Computed values

Formula	Symmetry	Case	Method	Remark	Result	expt.
Co3Pd	C2/m	spins ferromagnetic	LDA (VWN)	-	average DOS within approximately ±0.2 eV of the Fermi level 1.004 states/eV per atom; average Fermi velocity 2.989 10⁵ m/s; spin polarisation in the vicinity of the Fermi level -71.36 %; max. atomic spin moment m_s 1.731 Bohr magnetons	-
HfZrTi2Si4	Pmm2	-	PBEsol	-	average DOS within approximately ±0.2 eV of the Fermi level 0.437 states/eV per atom	-
SrPdZnGe2	I-4m2	-	PBEsol	-	average DOS within approximately ±0.2 eV of the Fermi level 0.326 states/eV per atom	-
PtIrGeSi	Pm	-	r2SCAN	-	average DOS within approximately ±0.2 eV of the Fermi level 0.139 states/eV per atom	-
Co	Fm-3m	-	optB86b-vdW	-	average DOS within approximately ±0.2 eV of the Fermi level 1.174 states/eV per atom; average Fermi velocity 3.658 10⁵ m/s; spin polarisation in the vicinity of the Fermi level -74.31 %; Hill-averaged shear modulus G_H 108.7 GPa; modulus of elasticity (Hill average) 281.3 GPa; C11 313.1 GPa	Young's modulus 199.7 GPa (β (fcc), 298 K), C11 225 GPa (298 K); Co (ε, hexagonal, P63/mmc): shear modulus 76 GPa
delta-NbN	-	-	PW91	-	average DOS within approximately ±0.2 eV of the Fermi level 0.465 states/eV per atom; average Fermi velocity 8.349 10⁵ m/s	-
ZrReS2Se2	P-6m2	at the lattice parameters of WReS2Se2	LDA	-	average DOS within approximately ±0.2 eV of the Fermi level 0.806 states/eV per atom	-
Al2MnCu	P4/mmm	-	PBE	-	average DOS within approximately ±0.2 eV of the Fermi level 0.400 states/eV per atom; average Fermi velocity 4.448 10⁵ m/s; spin polarisation in the vicinity of the Fermi level -2.20 %; max. atomic spin moment m_s 2.229 Bohr magnetons	-
B20 NiSi	P213	uniaxial strain ε = +1% along [001]	vdW-DF-cx	-	average DOS within approximately ±0.2 eV of the Fermi level 0.332 states/eV per atom	-
BaTi3O6	P4/mmm	-	PBEsol	-	average DOS within approximately ±0.2 eV of the Fermi level 0.515 states/eV per atom; spin polarisation in the vicinity of the Fermi level 69.69 %; max. atomic spin moment m_s 1.022 Bohr magnetons	-
La2Ir2Ga3Sb3	Cm	+2% biaxial strain parallel to (001)	vdW-DF-cx	-	average DOS within approximately ±0.2 eV of the Fermi level 0.354 states/eV per atom	-
Ru5Ir	P-6m2	+2.4% uniaxial strain along [1-100], other dimensions held	PBEsol	doubtful: the k-mesh, or the interpolation on it, may be too coarse	average DOS within approximately ±0.2 eV of the Fermi level 0.830 states/eV per atom	-
HfCoNiSi2	I-4m2	-0.8% biaxial strain parallel to (001)	PBEsol	-	average DOS within approximately ±0.2 eV of the Fermi level 0.726 states/eV per atom; strain energy 1.308 meV atom⁻¹; mean in-plane stress (negative in compression) -2.259 GPa	-
AgIn2Sn2	I4mm	-1.5% biaxial strain parallel to (001)	r2SCAN	doubtful: this method may have relaxed the cell to another structure than the given one	average DOS within approximately ±0.2 eV of the Fermi level 0.419 states/eV per atom; strain energy -0.731 meV atom⁻¹; mean in-plane stress (negative in compression) -0.182 GPa	-
Hf2P	P-62m	+3% biaxial strain parallel to (0001), zero out-of-plane strain	PBEsol	-	average DOS within approximately ±0.2 eV of the Fermi level 0.850 states/eV per atom; strain energy 34.24 meV atom⁻¹; mean in-plane stress (negative in compression) 9.476 GPa	-
L12 Pt3Zn	-	-	r2SCAN	-	average DOS within approximately ±0.2 eV of the Fermi level 0.840 states/eV per atom; average Fermi velocity 4.606 10⁵ m/s	-
Ti3VC2N2	Cm	-3.6% biaxial strain parallel to (001), zero out-of-plane strain	optB88-vdW	-	average DOS within approximately ±0.2 eV of the Fermi level 0.395 states/eV per atom	-
Zn2Bi	I41/amd	-	LDA	-	average DOS within approximately ±0.2 eV of the Fermi level 0.436 states/eV per atom	-
C15 ScAl2	Fd-3m	uniaxial strain ε = -0.75% along [111]	r2SCAN	-	average DOS within approximately ±0.2 eV of the Fermi level 0.553 states/eV per atom	-
Ti2SiGe3	C2	uniaxial strain ε = +0.5% along [001]	SCAN	-	average DOS within approximately ±0.2 eV of the Fermi level 0.346 states/eV per atom	-
TiPtSe4	P2/m	-	vdW-DF-C09	doubtful	average DOS within approximately ±0.2 eV of the Fermi level 0.251 states/eV per atom	-
RbLaSi4	Pmmm	-	r2SCAN	-	average DOS within approximately ±0.2 eV of the Fermi level 0.294 states/eV per atom	-
PdNiGe2	Pmn21	-2.4% uniaxial strain along [010]	PBEsol	-	average DOS within approximately ±0.2 eV of the Fermi level 0.311 states/eV per atom; σ (uniaxial, tension positive) -3.397 GPa	-
V3Se4	C2/m	+2% biaxial strain parallel to (001), zero out-of-plane strain	PBE	-	average DOS within approximately ±0.2 eV of the Fermi level 0.432 states/eV per atom; spin polarisation in the vicinity of the Fermi level 26.60 %; max. atomic spin moment m_s 2.345 Bohr magnetons	-
AgGaSeTe	P4/mmm	-	r2SCAN	-	average DOS within approximately ±0.2 eV of the Fermi level 0.399 states/eV per atom; average Fermi velocity 8.419 10⁵ m/s	-
tetragonal SnP	-	-	BLYP	-	average DOS within approximately ±0.2 eV of the Fermi level 0.263 states/eV per atom; average Fermi velocity 12.88 10⁵ m/s	-
rock-salt HfN	-	-	r2SCAN	-	average DOS within approximately ±0.2 eV of the Fermi level 0.298 states/eV per atom; average Fermi velocity 11.10 10⁵ m/s	-
TiGe2TaO6	Fm-3m	at 16 GPa	PBE	-	average DOS within approximately ±0.2 eV of the Fermi level 0.403 states/eV per atom	-
Ta	Im-3m	+1.6% uniaxial strain along [110]	PBE	-	average DOS within approximately ±0.2 eV of the Fermi level 1.365 states/eV per atom; average Fermi velocity 5.795 10⁵ m/s; strain energy 2.612 meV atom⁻¹; σ (uniaxial, tension positive) 2.985 GPa	-
PbSiCSn	R3m	strained +1.5% in shear between [1-100] and [0001]	r²SCAN+rVV10	-	average DOS within approximately ±0.2 eV of the Fermi level 0.339 states/eV per atom; average Fermi velocity 8.522 10⁵ m/s; strain energy -0.119 meV atom⁻¹; shearing stress -0.091 GPa	-
Mn2CoNi	P4/mmm	-	WC	-	average DOS within approximately ±0.2 eV of the Fermi level 0.817 states/eV per atom; spin polarisation in the vicinity of the Fermi level 43.26 %; max. atomic spin moment m_s 3.157 Bohr magnetons	-
TiSTe	-	2D sheet	revPBE	-	average DOS within approximately ±0.2 eV of the Fermi level 0.307 states/eV per atom	-